Computed values

With PET-OMat-S (machine-learned potential), we obtain for rutile GeO2 (space group P42/mnm) (at 2.5 GPa) a volume of 9.6 Å³/atom. Experiment gives GeO2 (P42/mnm) at ambient pressure a volume of 9.20 Å³/atom (diffraction). Calculations on ordered Hf0.25Ti0.75Si (space group No. 31) with LDA yield a volume of 14.7 Å³/atom. With LDA, we obtain for monoclinic zirconium dioxide a volume of 11.2 Å³/atom. Experimentally, ZrO2 (P21/c) has a volume of 11.73 Å³/atom (298 K, diffraction). With revPBE, we obtain for SiO2 (space group I41/amd) a volume of 8.9 Å³/atom. Measurements on SiO2 (P3221) find a volume of 12.57 Å³/atom (diffraction). Calculations on LuScFe4O8 (space group No. 12) with PBEsol (remark: not the ground state) yield a volume of 11.6 Å³/atom. Calculations on Hf3Ru3As2P (space group No. 174) (biaxial ε∥ = +3%, (11-20) plane) with PBEsol yield a volume of 16.0 Å³/atom. With r²SCAN, we obtain for SnSi3Ge4 (space group Amm2) (+1.2% biaxial strain in the (001) plane) a volume of 23.4 Å³/atom. Calculations on Nb4AsP3 (space group C2) with PET-OMat-S (machine-learned potential) yield a volume of 16.6 Å³/atom. With SevenNet-0 (machine-learned potential), we obtain for CuInAl4S8 (space group No. 160) a volume of 18.8 Å³/atom. With r²SCAN, we obtain for Sr2PbNbO6 (space group P4/mmm) a volume of 14.8 Å³/atom. With PBE, we obtain for CoCuAl3 (space group No. 107) (biaxial ε∥ = -1%, (001) plane) a volume of 13.2 Å³/atom. With PBEsol, we obtain for NiAs-type manganese antimonide (space group No. 194) a volume of 18.8 Å³/atom. Measurements on it find a volume of 21.42 Å³/atom (diffraction).